r²SCAN run on Rb₂VSe₃ (rubidium vanadium selenide) (C2/m) finished: theoretical min. direct gap = 0.86 eV, theoretical band gap including spin-orbit coupling = 0.86 eV
HSE06 run on CoSc₂SbI₂ (P3m1) finished: theoretical min. direct gap = 1.50 eV, theoretical band gap including spin-orbit coupling = 1.08 eV
HSE06 run on cubic NaTaO3 (Pm-3m) finished: theoretical min. direct gap = 4.55 eV, theoretical band gap including spin-orbit coupling = 3.63 eV [observed: NaTaO3 (orthorhombic perovskite, Pnma): band gap 4.0 eV; NaTaO3 (perovskite): band gap 4.0 eV (undoped photocatalyst)]
HSE06 run on KTiOF₃ (R3) finished: theoretical min. direct gap = 7.07 eV, density ρ = 2.12 g/cm3
HSE06 run on CsBe₄P₃ (cesium beryllium phosphide) (P4/mmm) finished: theoretical min. direct gap = 1.55 eV, theoretical band gap including spin-orbit coupling = 1.42 eV
HSE06 run on monoclinic Ag₃VO₄ finished: theoretical min. direct gap = 2.63 eV, density ρ = 5.91 g/cm3, formation energy with respect to competing phases = -37 meV/atom
HSE06 run on V3O7 (Cc) finished: theoretical min. direct gap = 2.33 eV
HSE06 run on Mn₃MoN₄ (manganese molybdenum nitride) (Pmn2₁) finished: theoretical min. direct gap = 2.65 eV, theoretical band gap including spin-orbit coupling = 2.58 eV, density ρ = 5.09 g/cm3, formation energy with respect to competing phases = -37 meV/atom
HSE06 run on AgZn₂AlS₄ (silver zinc aluminum sulfide) (I4̄2m) finished: theoretical min. direct gap = 3.03 eV, theoretical band gap including spin-orbit coupling = 3.03 eV, density ρ = 3.96 g/cm3, formation energy with respect to competing phases = 11 meV/atom
HSE06 run on rhombohedral BiAlO₃ finished: theoretical min. direct gap = 4.14 eV, theoretical band gap including spin-orbit coupling = 3.71 eV
HSE06 run on K₂SbAsF₁₀ (P1) finished: theoretical min. direct gap = 5.08 eV, theoretical band gap including spin-orbit coupling = 5.00 eV
HSE06 run on NiHfW₃O₁₂ (nickel hafnium tungsten oxide) (R3̄) finished: theoretical min. direct gap = 5.27 eV, density ρ = 5.11 g/cm3, formation energy with respect to competing phases = -4 meV/atom
HSE06 run on Cs₂Pb₂O₃ (cesium lead oxide) (I2₁3) finished: theoretical min. direct gap = 2.46 eV
HSE06 run on CaPbAl4Si4O16 (P-3) finished: theoretical min. direct gap = 6.09 eV
HSE06 run on Ga₅O₆N (P6₃mc) finished: theoretical min. direct gap = 3.85 eV
HSE06 run on Bi2P3N7 (P-421m) finished: theoretical min. direct gap = 3.52 eV, theoretical band gap including spin-orbit coupling = 2.51 eV
HSE06 run on La₂SnO₂S₃ (Pnma) finished: theoretical min. direct gap = 2.81 eV
HSE06 run on CsAlMo₂O₈ (cesium aluminum molybdenum oxide) (P3̄m1) finished: theoretical min. direct gap = 5.43 eV
HSE06 run on CuHg₂GaS₄ (copper mercury gallium sulfide) (I4̄) finished: theoretical min. direct gap = 0.98 eV, theoretical band gap including spin-orbit coupling = 0.97 eV
r2SCANh run on BaNb₂O₆ (barium niobium oxide) (Pbam) finished: theoretical min. direct gap = 4.50 eV, density ρ = 5.61 g/cm3, formation energy with respect to competing phases = -54 meV/atom [observed: BaNb2O6 (phase not stated): density 5.44 g/cm³; BaNb2O6 (C2221): band gap 3.77 eV (powder, diffuse reflectance)]
PBE0 run on Cs₂KYH₆ (cesium potassium yttrium hydride) (Fm3̄m) finished: theoretical min. direct gap = 4.63 eV, theoretical band gap including spin-orbit coupling = 4.61 eV, density ρ = 2.97 g/cm3, formation energy with respect to competing phases = 53 meV/atom
HSE06 run on Cu₂CdGe₃S₈ (R3̄m) finished: theoretical min. direct gap = 1.22 eV, theoretical band gap including spin-orbit coupling = 0.99 eV
HSE06 run on HgSbF7 (Pnma) finished: theoretical min. direct gap = 4.12 eV, theoretical band gap including spin-orbit coupling = 3.80 eV
HSE06 run on Ga₂AlF₇ (gallium aluminum fluoride) (Cmcm) finished: theoretical min. direct gap = 5.01 eV, theoretical band gap including spin-orbit coupling = 5.01 eV
HSE06+D3 run on Cs₇AsS₂ (Immm) finished: theoretical min. direct gap = 1.20 eV, theoretical band gap including spin-orbit coupling = 1.04 eV, density ρ = 4.28 g/cm3, formation energy with respect to competing phases = 47 meV/atom
HSE06 run on CaHf(CN₂)₃ (R3c) finished: theoretical min. direct gap = 4.80 eV, density ρ = 3.33 g/cm3, formation energy with respect to competing phases = 17 meV/atom
HSE06 run on PbHfO3 (R3c) finished: theoretical min. direct gap = 4.08 eV, theoretical band gap including spin-orbit coupling = 3.78 eV [observed: PbHfO3 (perovskite, Pbam): band gap 3.4 eV (optical measurement)]
HSE06 run on UO₂(SO₄) (C2/m) finished: theoretical min. direct gap = 4.75 eV
HSE06 run on MgZnInIrTeO8 (P21) finished: theoretical min. direct gap = 2.26 eV, density ρ = 6.94 g/cm3, formation energy with respect to competing phases = 88 meV/atom
HSE06 run on RuSbI (P2₁3) finished: theoretical min. direct gap = 1.29 eV
HSE06 run on Ba₄ZnO₅ (barium zinc oxide) (Imm2) finished: theoretical min. direct gap = 2.83 eV
HSE06 run on Y₃AgO₆ (yttrium silver oxide) (P1̄) finished: theoretical min. direct gap = 2.62 eV